## Ru$_2$CoRh in Pmm2, No. 25
GGA-PBEsol results
remark: not the ground state
calculated electronic band gap: 0.00 eV

## RhCu$_2$Al$_3$ in Fmm2, No. 42
SCAN results
calculated electronic band gap: 0.00 eV

## Ga8Sb7As in F-43m
revPBE results
calculated electronic band gap: 0.00 eV

## Ta$_2$VC$_3$ in I4/mmm, No. 139, +1.5% (001) biaxial strain, out-of-plane dimension fixed
GGA-PBE results
calculated electronic band gap: 0.00 eV

## HfZrSiGeTe8, sheet, on the lattice of HfTiSiGeTe8
GGA-PBEsol results
calculated electronic band gap: 0.57 eV

## Cs$_2$SrGeI$_6$ in P4/mmm, No. 123, 1.5 GPa
GGA-PBE results
calculated electronic band gap: 1.23 eV

## wurtzite zinc telluride in P6$_3$mc, No. 186, 4 GPa
HSE06 hybrid DFT results
calculated electronic band gap: 2.57 eV
expt.: ZnTe (P63mc): band gap 2.3 eV (nanostructure, micro-photoluminescence of single nanowires at room temperature)

## 4H-silicon carbide, relaxed from P63mc polymorph 1
PBE+D3(BJ) results
calculated electronic band gap: 2.24 eV
expt.: band gap 3.23 eV (4H, indirect)

## Sr$_2$ScNbO$_6$ in P4/mmm, No. 123
GGA-PBEsol results
calculated electronic band gap: 0.78 eV

## silver antimony telluride in R$\bar{3}$m, No. 166
PW91 results
calculated electronic band gap: 0.00 eV
expt.: AgSbTe2 (alloy, Fm-3m): band gap 0.38 eV (infrared diffuse reflectance edge)

## perovskite cesium calcium fluoride, -2% biaxial strain parallel to (001)
PBE0@PBE results
calculated electronic band gap: 10.36 eV

## La$_4$TiCAs$_4$ in P$\bar{6}$m2, No. 187
GGA-PBEsol results
calculated electronic band gap: 0.00 eV